Calculated properties

Mn2Rh6B in Fm-3m, neutral H interstitial, 36-atom cell, from the pure elements by r2SCAN → formation enthalpy -0.1 eV
rhombohedral indium telluride In3Te2 in #166 by PET-MAD-S 1.6 (machine-learned potential) → stiffness matrix element C44 19.43 GPa, Poisson's ratio (Voigt–Reuss–Hill average) 0.273, isotropic aggregate VP 2.856 km s⁻¹, S-wave velocity of the polycrystalline material 1.596 km s⁻¹, θD from the mean sound velocity 169.0 K
tetragonal intermetallic MnPd in #123 by PBEsol (remark: not the ground state; doubtful) → c 3.365 angstrom; vs experimental value: a = 2.877, c = 3.585 Å (diffraction)
trigonal intermetallic ScHf3Al8 in #156, neutral interstitial N (N_i), 36-atom host supercell, chemical potentials taken from the elemental phases by MACE-MPA-0 (machine-learned potential) → formation enthalpy -1.4 eV
orthorhombic intermetallic Ca3Mg2In2 in #71, (001)-oriented surface, t_film = 10.5 Å by HSE12s → density of states N(E) averaged over approximately EF ± 0.2 eV 0.516 states/eV per atom
Pb5S4Se in I4/m by AM05 → computed band gap Eg 0.5 eV
monoclinic niobium tungsten vanadium oxide NbWV2O8 in #8, N substituting for O (N_O) (site 4 of 8), site fraction 1/24 by LDA → density of states N(E) averaged over approximately EF ± 0.4 eV 0.444 states/eV per atom, spin polarization around the Fermi energy 62.58 %, total spin magnetic moment of the cell 12.48 Bohr magnetons, largest atomic spin magnetic moment 1.831 Bohr magnetons
orthorhombic SnGeTe2 in #43, (100)-oriented surface, t_film = 19.4 Å by HSE06 → computed direct gap Eg,dir 0.558 eV
tetragonal magnesium cadmium sulfide MgCdS2 in #115, (100)-oriented surface, t_film = 14.2 Å by PBEsol → computed band gap Eg 2.1 eV
rhombohedral InGa2B2P5 in #160, (11-20)-oriented surface, t_film = 7.3 Å by HSE06 → surface formation energy 0.4 J m⁻²
CdGa2SnO6 in C2/c, (001) surface, 8.3 Å film by LDA → ionization energy 6.5 eV
tetragonal Fe2B, Ga substituting for Fe (Ga_Fe), site fraction 1/16 by r²SCAN+rVV10 → density of states N(E) averaged over approximately EF ± 0.4 eV 0.462 states/eV per atom, spin polarization around the Fermi energy -44.60 %, total spin magnetic moment of the cell 33.64 Bohr magnetons, largest atomic spin magnetic moment 2.547 Bohr magnetons
trigonal In7GaSe5S3 in #156, neutral Se vacancy (V_Se) (site 2 of 5), 48-atom host supercell, chemical potentials taken from the elemental phases by SevenNet-l3i5+D3(BJ) (machine-learned potential) → formation enthalpy 1.9 eV
trigonal titanium tantalum niobium carbide TiTaNbC3 in #156, neutral Ta vacancy (V_Ta) (site 1 of 2), 48-atom host supercell, chemical potentials taken from the elemental phases by SevenNet-l3i5 (machine-learned potential) → formation enthalpy 5.2 eV
cubic intermetallic Pd2AgZn in #225, Co substituting for Pd (Co_Pd), site fraction 1/16 by PBEsol → density of states N(E) averaged over approximately EF ± 0.4 eV 0.338 states/eV per atom, spin polarization around the Fermi energy -31.48 %, largest atomic spin magnetic moment 1.283 Bohr magnetons
HfZrV4 in F-43m, neutral V vacancy, 24-atom cell, from the pure elements by HSE06 (remark: doubtful: it includes the strain energy of another functional's geometry) → formation enthalpy 1.8 eV